Computed values

Task: estimate the r2SCAN+rVV10 result for barium disulfide (C2/c, monoclinic).
Answer: gap slope with pressure -5.7 meV/GPa, calculated gap slope with log volume 0.23 eV, calculated least direct gap slope with log volume 0.34 eV and hydrostatic bulk modulus 39.9 GPa

Task: estimate the r2SCAN meta-GGA result for N1 Sn2 Sr6 (Fm-3m, cubic).
Answer: gap slope with pressure 30.2 meV/GPa, calculated gap slope with log volume -0.94 eV, calculated least direct gap slope with log volume -0.94 eV, log moment slope with log volume 0.16 and hydrostatic bulk modulus 31.1 GPa

Q: What does r2SCAN meta-GGA give for H6 Na1 Ru1 Y1 (F-43m, cubic)?
A: The gap slope with pressure is 19.8 meV/GPa, the calculated gap slope with log volume is -1.41 eV, the calculated least direct gap slope with log volume is -1.51 eV and the hydrostatic bulk modulus is 71.3 GPa.

Q: What does r2SCAN meta-GGA give for Li2 S3 Sn1 (C2/c, monoclinic)?
A: The gap slope with pressure is -19.6 meV/GPa, the calculated gap slope with log volume is 0.89 eV, the calculated least direct gap slope with log volume is 0.97 eV and the hydrostatic bulk modulus is 45.4 GPa.

Task: estimate the r2SCAN+rVV10 result for YPTeSe3 (P-1).
Answer: gap slope with pressure -108 meV/GPa, calculated gap slope with log volume 2.50 eV, calculated least direct gap slope with log volume 1.94 eV and hydrostatic bulk modulus 23.1 GPa

Task: estimate the r2SCAN+rVV10 result for C14H26CoO6 (P-1, triclinic).
Answer: gap slope with pressure 0.1 meV/GPa, calculated gap slope with log volume 0.00 eV, calculated least direct gap slope with log volume -0.08 eV, log moment slope with log volume 0.00 and hydrostatic bulk modulus 12.6 GPa

Q: What does r2SCAN meta-GGA give for Li8Nb2O9 (P-1)?
A: The gap slope with pressure is 14.9 meV/GPa, the calculated gap slope with log volume is -1.57 eV, the calculated least direct gap slope with log volume is -1.75 eV and the hydrostatic bulk modulus is 106 GPa.

Task: estimate the r2SCAN+U result for Cr7 O12 Ti1 (P1, triclinic).
Answer: gap slope with pressure -0.9 meV/GPa, calculated gap slope with log volume 0.21 eV, log moment slope with log volume 0.31 and hydrostatic bulk modulus 228 GPa

Task: estimate the r2SCAN+rVV10 result for C4H12CoN2O6S2 (P21/c, monoclinic).
Answer: gap slope with pressure -11.8 meV/GPa, calculated gap slope with log volume 0.26 eV, calculated least direct gap slope with log volume 0.40 eV, log moment slope with log volume 0.00 and hydrostatic bulk modulus 21.8 GPa

Task: estimate the r2SCAN meta-GGA result for Fe1 Sn1 W1 (F-43m, cubic).
Answer: gap slope with pressure 0.9 meV/GPa, calculated gap slope with log volume -0.18 eV, calculated least direct gap slope with log volume -1.99 eV and hydrostatic bulk modulus 203 GPa

Q: What does r2SCAN meta-GGA give for cesium scandium molybdate (P-3m1, trigonal)?
A: The gap slope with pressure is 13.6 meV/GPa, the calculated gap slope with log volume is -0.32 eV, the calculated least direct gap slope with log volume is -0.32 eV and the hydrostatic bulk modulus is 23.2 GPa.

Q: What does r2SCAN+rVV10 give for Ba2MnHfSe5 (Cmc21)?
A: The gap slope with pressure is -56.1 meV/GPa, the calculated gap slope with log volume is 2.36 eV, the calculated least direct gap slope with log volume is 1.79 eV, the log moment slope with log volume is 0.09 and the hydrostatic bulk modulus is 42.1 GPa.

Task: estimate the r2SCAN+U result for Ca1 O7 Si2 V1 (C2, monoclinic).
Answer: gap slope with pressure 4.8 meV/GPa, calculated gap slope with log volume -0.75 eV, calculated least direct gap slope with log volume -0.71 eV, log moment slope with log volume 0.44 and hydrostatic bulk modulus 155 GPa

Q: What does r2SCAN+rVV10 give for Cs2 Mn1 S2 (Ibam, orthorhombic)?
A: The gap slope with pressure is -68.3 meV/GPa, the calculated gap slope with log volume is 1.73 eV, the calculated least direct gap slope with log volume is 1.79 eV, the log moment slope with log volume is 0.12 and the hydrostatic bulk modulus is 25.3 GPa.

Q: What does r2SCAN+U give for BaFe2O4 (Cmc21)?
A: The gap slope with pressure is -10.3 meV/GPa, the calculated gap slope with log volume is 0.74 eV, the calculated least direct gap slope with log volume is 0.98 eV, the log moment slope with log volume is 0.08 and the hydrostatic bulk modulus is 71.5 GPa.

Task: estimate the r2SCAN meta-GGA result for B1 Cs1 O11 S3 (P21/c, monoclinic).
Answer: gap slope with pressure 107 meV/GPa, calculated gap slope with log volume -1.28 eV, calculated least direct gap slope with log volume -1.05 eV and hydrostatic bulk modulus 12.0 GPa

Task: estimate the r2SCAN meta-GGA result for Ga1 H1 P1 Rb1 (P3m1, trigonal).
Answer: gap slope with pressure 95.2 meV/GPa, calculated gap slope with log volume -3.57 eV, calculated least direct gap slope with log volume -3.57 eV and hydrostatic bulk modulus 37.5 GPa

Task: estimate the r2SCAN meta-GGA result for In1 O4 Sc1 Zn1 (Imma, orthorhombic).
Answer: gap slope with pressure 32.2 meV/GPa, calculated gap slope with log volume -5.16 eV, calculated least direct gap slope with log volume -4.72 eV and hydrostatic bulk modulus 160 GPa

Task: estimate the r2SCAN meta-GGA result for Ag1 Nb3 O8 (Ibam, orthorhombic).
Answer: gap slope with pressure -8.0 meV/GPa, calculated gap slope with log volume 1.50 eV, calculated least direct gap slope with log volume 1.73 eV and hydrostatic bulk modulus 189 GPa

Experimentally, Ge2 Se1 Te1 (alloy, R3m) has a bulk modulus of 43 GPa (synchrotron powder XRD in a diamond anvil cell).
Task: estimate the r2SCAN+rVV10 result for Ge2 Se1 Te1 (R3m, rhombohedral).
Answer: gap slope with pressure -87.8 meV/GPa, calculated gap slope with log volume 2.31 eV, calculated least direct gap slope with log volume 1.70 eV and hydrostatic bulk modulus 26.3 GPa

Q: What does r2SCAN+rVV10 give for C6H2CaO4S (Pbcm, orthorhombic)?
A: The gap slope with pressure is -51.6 meV/GPa, the calculated gap slope with log volume is 2.33 eV, the calculated least direct gap slope with log volume is 1.78 eV and the hydrostatic bulk modulus is 45.2 GPa.

Q: What does r2SCAN+U give for F5 O1 V3 (C2/m, monoclinic)?
A: The gap slope with pressure is -7.9 meV/GPa, the calculated gap slope with log volume is 0.99 eV, the calculated least direct gap slope with log volume is 1.00 eV, the log moment slope with log volume is 0.16 and the hydrostatic bulk modulus is 126 GPa.

Q: What does r2SCAN+rVV10 give for Au1 Ba2 Bi1 (Fm-3m, cubic)?
A: The gap slope with pressure is -23.1 meV/GPa, the calculated gap slope with log volume is 0.81 eV, the calculated least direct gap slope with log volume is 0.67 eV and the hydrostatic bulk modulus is 35.0 GPa.

Q: What does r2SCAN meta-GGA give for lithium hexafluoroarsenate (R-3, rhombohedral)?
A: The gap slope with pressure is 69.4 meV/GPa, the calculated gap slope with log volume is -1.40 eV, the calculated least direct gap slope with log volume is -1.87 eV and the hydrostatic bulk modulus is 20.2 GPa.